Computed values

At the SOGGA level, Mo2N in R-3m shows an atomic volume of 12 Å3/atom. Experiment gives Mo2N (I41/amd) a volume of 11.76 Å³/atom (diffraction). According to r²SCAN+D3(BJ), SbS2 in No. 12 has a ΔH_f of -0.3 eV atom⁻¹.